When cubic BaNbO3 (P23) is calculated with r²SCAN, the volume is 15.3 Å³ per atom. When BaNbO3 (Pm-3m) is measured, the volume is 13.18 Å³/atom (diffraction).

We ran r²SCAN on RbBa2TiO4F (I4/mcm) and found that its static dielectric constant is 13.4.

We ran r²SCAN on trigonal LaMgZnNbN4 (P31) and found that its calculated Kane energy of the transition across the least direct gap is 0.04 eV.

We ran r2SCAN+U on a (110) slab of cubic tripotassium orthovanadate (K3VO4) (P213) and found that its surface energy is 0.34 J/m².

We ran r²SCAN on the tetragonal CdIn (431) surface (I41/a) (remark: perhaps lowered by a distortion) and found that its surface energy is 0.42 J/m².

We ran r2SCAN+U on Ru2WO6 (Pna21) and found that its density is 8.49 g/cm³.

When rhombohedral Li4C4Bi (R-3m) is calculated with GGA-PBEsol, the bulk modulus is 68 GPa.

When Pr4BiPdSe3 (Amm2) is calculated with r2SCAN+rVV10, the volume is 27.4 Å³ per atom.